Q: What does LDA give for cubic Ca3O4Zn (space group No. 221)?
A: The volume per atom is 12.2 Å³/atom.

Q: What does PET-OMat-S (machine-learned potential) give for hexagonal HSY (space group No. 194) (remark: without LO-TO splitting)?
A: The top zone-centre optical mode is 1165 cm-1.

Q: What does HSE06 give for tetragonal Al2Fe3Ga (space group No. 123) (under biaxial strain of -3.6% in the (001) plane) (remark: doubtful: the cell isn't fully relaxed)?
A: The volume per atom is 12.2 Å³/atom.

Q: What does r²SCAN give for hexagonal Ru3Ta (space group No. 194)?
A: The lowest Γ-point phonon frequency excluding acoustic modes (imaginary reported as negative) is 45.27 cm-1.

Q: What does PBEsol give for NbW4Mo (space group C2/m) (at 2 GPa)?
A: The mean density of states in a window of roughly ±0.2 eV centred on E_F is 0.404 states/eV per atom.

Q: What does r²SCAN give for trigonal Co2Ge2ScZn (space group No. 164)?
A: The volume per atom is 14.3 Å³/atom.

Q: What does TASK give for tetragonal Se4SnZr (space group No. 82)?
A: The computed electronic band gap is 1.63 eV.

Q: What does v2-sregTM give for orthorhombic GeO4Si (space group No. 30)?
A: The computed minimum vertical band gap is 3.886 eV.

Q: What does HSE06 give for BaIn2PbCl6 (space group R3)?
A: The elastic-constant Debye temperature T_D is 109.5 K.

Task: estimate the r²SCAN result for hexagonal BaCu4Sr (space group No. 191).
Answer: mean density of states in a window of roughly ±0.2 eV centred on E_F 0.435 states/eV per atom, orientationally averaged unscreened plasma frequency 4.403 eV, in-plane Drude plasma frequency 4.938 eV, unscreened plasma frequency along c 3.066 eV, direction-averaged ρλ 17.20 10⁻¹⁶ Ω m² and bulk resistivity × MFP, basal plane 13.92 10⁻¹⁶ Ω m²

Task: estimate the HSE06 result for half-Heusler CdLiSb.
Answer: computed electronic band gap 1.03 eV

Q: What does r²SCAN+SOC give for orthorhombic Al3NbTi2 (space group No. 65)?
A: The enthalpy of formation is -0.44 eV/atom.

Task: estimate the PBEsol result for tetragonal BaInPdSi2 (space group No. 107) (remark: without LO-TO splitting).
Answer: top zone-centre optical mode 279 cm-1

Q: What does MACE-MPA-0 (machine-learned potential) give for Ba2RuTlO6 (space group Fm-3m) (remark: not the ground state)?
A: The lowest Γ-point phonon frequency excluding acoustic modes (imaginary reported as negative) is -115.2 cm-1.

Task: estimate the PBEsol result for rhombohedral C2Mo2V (space group No. 166).
Answer: mean density of states in a window of roughly ±0.2 eV centred on E_F 0.543 states/eV per atom, isotropic shear modulus μ (Hill approximation) 139.7 GPa, Young's modulus (Voigt–Reuss–Hill average) 362.7 GPa, elastic tensor component C11 535.4 GPa, elastic tensor component C12 151.2 GPa and elastic tensor component C13 211.9 GPa

Task: estimate the r²SCAN result for trigonal AlAs2Ga3Sb2 (space group No. 156) ((11-20) biaxial strain, ε_∥ = -3%, ε_⊥ = 0).
Answer: E(ε) − E(0) 23.47 meV per atom and average in-plane stress (tensile positive) -5.209 GPa

Q: What does r²SCAN+SOC give for orthorhombic CN2Nb2W (space group No. 38)?
A: The computed electronic band gap is 0.00 eV.

Task: estimate the PET-OMat-S (machine-learned potential) result for In3Ga3N5As (space group P3m1).
Answer: enthalpy of formation -0.11 eV/atom

Task: estimate the HSE06+D3(BJ) result for rhombohedral GaIn3Se4 (space group No. 160) (ε_[11-20] = +0.8%, uniaxial).
Answer: computed minimum vertical band gap 1.044 eV, E(ε) − E(0) 0.363 meV per atom and applied uniaxial stress (σ > 0 for tension) 0.530 GPa

Task: estimate the TPSS result for tetragonal MoPt2 (space group No. 139).
Answer: mean density of states in a window of roughly ±0.2 eV centred on E_F 0.764 states/eV per atom and average band velocity magnitude at E_F 2.221 10⁵ m/s

Task: estimate the r²SCAN result for tetragonal As2In4NP (space group No. 111) (remark: without LO-TO splitting).
Answer: top zone-centre optical mode 421 cm-1

Task: estimate the PBEsol result for rhombohedral GaInPSb (space group No. 160) (remark: doubtful: two programs disagree under PBEsol; metallic, and in good metals electrons carry most of the heat; the lattice part leaves out scattering by electrons, so may be too high).
Answer: average κ_L at room temperature 6.479 W/mK, lattice thermal conductivity κ_⊥ (normal to c) at room temperature 6.828 W/mK, κ_L,c(300 K) 5.782 W/mK and average κ_L at room temperature (isotopically pure) 6.513 W/mK

When Ge (Fd-3m) is measured, the volume is 22.64 Å³/atom (298 K, diffraction).
Q: What does PBEsol give for cubic germanium (space group No. 206)?
A: The volume per atom is 20.9 Å³/atom.

Task: estimate the HSE06 result for LiCu2SbS4 (space group I-42m) (on the lattice of LiCu2BiS4).
Answer: computed minimum vertical band gap 1.412 eV